Calculated properties

monoclinic CuHg2GaTe3S (space group Cm), biaxially strained by +3.6% in the (001) plane; DFT (r2SCAN); atomic volume: 29 Å³ per atom
HfTiZnGa (space group I-4m2); MS1; atomic volume: 16 Å³ per atom
orthorhombic Sc2HfO4 (space group Cmmm); SevenNet-0 (machine-learned potential); atomic volume: 13 Å³ per atom
tetragonal MgLa3Y2 (space group P4/mmm), [110] axis strained uniaxially by -0.75%; DFT (PBEsol); atomic volume: 32 Å³ per atom
MoAs2 (space group C2/m); DFT-LDA; atomic volume: 16 Å³ per atom; vs lab value: MoAs2 (C2): volume 16.77 Å³/atom (diffraction)
t-hafnia, at 5 GPa; vdW-DF3-opt1; atomic volume: 11 Å³ per atom; vs lab value: HfO2 (P21/c) at ambient pressure: volume 11.53 Å³/atom (diffraction)
monoclinic Ca4P2IBr (space group P2/m); PBEsol+SOC; atomic volume: 27 Å³ per atom
monoclinic Cd6S2TeSe3 (space group Cm); DFT (PBEsol); atomic volume: 28 Å³ per atom
chalcopyrite ZnSiP2 (space group I-42d), -3% uniaxial strain along [110]; DFT (PBEsol); atomic volume: 18 Å³ per atom
orthorhombic AlGa2NAs2 (space group Imm2), [100] axis strained uniaxially by +0.75%; DFT (r2SCAN); atomic volume: 18 Å³ per atom
orthorhombic CuInSSe (space group I2_12_12_1), [001] axis strained uniaxially by -1.5%; DFT (PBEsol); atomic volume: 22 Å³ per atom
PtCo2Si2 (space group P4/mbm); MACE-MPA-0 (machine-learned potential); atomic volume: 12 Å³ per atom
tetragonal TaTiSi (space group I4/mmm); vdW-DF2; atomic volume: 16 Å³ per atom
tetragonal In4N2PAs (space group I-42m); PET-OMAD-S (machine-learned potential); atomic volume: 21 Å³ per atom
CsZnAs (space group P4/nmm); PET-OMAD-S (machine-learned potential); atomic volume: 27 Å³ per atom
cubic IrAsTe (space group P2_13); SOGGA11; atomic volume: 20 Å³ per atom
tetragonal NaIF (space group I4/mmm); DFT (r2SCAN); atomic volume: 24 Å³ per atom
orthorhombic Pd2GeSb (space group Pmc2_1); DFT (PBEsol); atomic volume: 18 Å³ per atom
orthorhombic CeCuAl3 (space group Fmm2); DFT (r2SCAN) (remark: doubtful); atomic volume: 19 Å³ per atom
α-oxygen (O), at 4.5 GPa; r²SCAN+D3(BJ); atomic volume: 13 Å³ per atom
rhombohedral Cd4HgSSe4 (space group R3m); r²SCAN+SOC; atomic volume: 28 Å³ per atom
cubic beryllium oxide (BeO) (space group F-43m), biaxially strained by -3% in the (001) plane; WC; atomic volume: 7 Å³ per atom; vs lab value: unstrained BeO (P63mc): volume 6.90 Å³/atom (diffraction)
rhombohedral Nb2VMoC4 (space group R3m); hybrid DFT (HSE06); atomic volume: 10 Å³ per atom
monoclinic Ca2CdC3N6 (space group C2/m); AM05; atomic volume: 14 Å³ per atom